Formula, Symmetry, System, Functional, Result, experiment
ordered In0.5Al0.5N, P3m1, uniaxial strain ∥ [0001]: +3%, DFT (PBEsol), lattice parameter along the a axis 3.287 Å; unit-cell edge length c 11.17 Å; volumetric mass density 5.397 g/cm^3; mean nearest-neighbour distance 1.988 Å; shortest N–X distance (X in the first shell) 1.893 Å; longest center-to-vertex distance in the N coordination polyhedron 2.214 Å, -
AgSb3, Pm-3m, -, DFT (PBE), lattice parameter along the a axis 4.679 Å; volumetric mass density 7.670 g/cm^3; mean nearest-neighbour distance 3.309 Å, -
ordered Na1.5Li0.5MnO3, P-31m, -, PBE+U, lattice parameter along the a axis 5.102 Å; unit-cell edge length c 5.518 Å, -
PtMoTe4, P-6m2, -, rev-vdW-DF2, lattice parameter along the a axis 3.648 Å; unit-cell edge length c 13.27 Å; volumetric mass density 8.703 g/cm^3; mean nearest-neighbour distance 2.734 Å; shortest Pt–X distance (X in the first shell) 2.714 Å; longest center-to-vertex distance in the Pt coordination polyhedron 2.714 Å, -
ordered Sc0.5In0.5N, C2/m, (001) in-plane biaxial strain of +0.8%, DFT (PBEsol), lattice parameter along the a axis 21.39 Å; lattice parameter b 3.254 Å; unit-cell edge length c 5.570 Å; volumetric mass density 6.467 g/cm^3; mean nearest-neighbour distance 2.273 Å; shortest Sc–X distance (X in the first shell) 2.233 Å, -
ordered In0.5Ga0.5As0.5Sb0.5, R3m, (0001) in-plane biaxial strain of +1.5%, DFT (PBE), lattice parameter along the a axis 4.452 Å; unit-cell edge length c 21.32 Å; volumetric mass density 5.188 g/cm^3; mean nearest-neighbour distance 2.604 Å; shortest In–X distance (X in the first shell) 2.712 Å; longest center-to-vertex distance in the In coordination polyhedron 2.874 Å, -
silicon, Pm-3m, -, DFT (PBEsol), lattice parameter along the a axis 2.512 Å; volumetric mass density 2.941 g/cm^3; mean nearest-neighbour distance 2.512 Å; shortest interatomic distance involving Si 2.512 Å, Si (Fd-3m): density 2.3296 g/cm³ (near STP)
Au2CuIn3Sn6, P3m1, (0001) in-plane biaxial strain of +1.6%, DFT (PBEsol), lattice parameter along the a axis 4.437 Å; unit-cell edge length c 17.50 Å; volumetric mass density 8.427 g/cm^3; mean nearest-neighbour distance 2.826 Å; shortest In–X distance (X in the first shell) 2.672 Å; longest center-to-vertex distance in the In coordination polyhedron 3.282 Å, -
HfZr2N3, C2/m, -, DFT (PBEsol), lattice parameter along the a axis 16.69 Å; lattice parameter b 3.204 Å; unit-cell edge length c 5.545 Å; volumetric mass density 9.573 g/cm^3; mean nearest-neighbour distance 2.250 Å, -
V3Ag4Si6, I4/mmm, -, DFT (PBE), lattice parameter along the a axis 3.662 Å; unit-cell edge length c 29.52 Å, -
K2NiF4-type Sr2ZrO4, -, -, DFT (r2SCAN), lattice parameter along the a axis 4.123 Å; unit-cell edge length c 12.78 Å; volumetric mass density 5.051 g/cm^3; mean nearest-neighbour distance 2.172 Å; shortest Sr–X distance (X in the first shell) 2.401 Å; longest center-to-vertex distance in the Sr coordination polyhedron 2.401 Å, -
ordered Sn0.5Ge0.5S, Pmn2_1, -, rev-vdW-DF2, lattice parameter along the a axis 3.850 Å; lattice parameter b 10.89 Å; unit-cell edge length c 4.323 Å; volumetric mass density 4.679 g/cm^3; mean nearest-neighbour distance 2.556 Å; shortest Sn–X distance (X in the first shell) 2.661 Å, -
bismuth antimonide, P2_1/m, uniaxial strain ∥ [001]: -1%, DFT (PBE), lattice parameter along the a axis 4.777 Å; lattice parameter b 4.466 Å; unit-cell edge length c 6.459 Å; volumetric mass density 7.993 g/cm^3; mean nearest-neighbour distance 2.992 Å; shortest Bi–X distance (X in the first shell) 3.039 Å, "unstrained BiSb (R-3m): density 8.392 g/cm³ (284.15 K, specific gravity of Bi-Sb alloy)"
CrCo10Cu4Sn5, R-3m, -, DFT (PBE), lattice parameter along the a axis 4.214 Å; unit-cell edge length c 51.58 Å, -
Cs2AuCuO2, C2/m, -, DFT (PBEsol), lattice parameter along the a axis 10.61 Å; lattice parameter b 5.840 Å; unit-cell edge length c 5.325 Å; volumetric mass density 5.630 g/cm^3; mean nearest-neighbour distance 2.245 Å; β angle of the conventional unit cell 93.00 degrees, -
layered perovskite Li2SrTa2O7, I4/mmm, -, DFT (PBE), lattice parameter along the a axis 3.968 Å; unit-cell edge length c 18.48 Å; volumetric mass density 6.570 g/cm^3; mean nearest-neighbour distance 2.045 Å, "a = 3.95, c = 18.2 Å (diffraction)"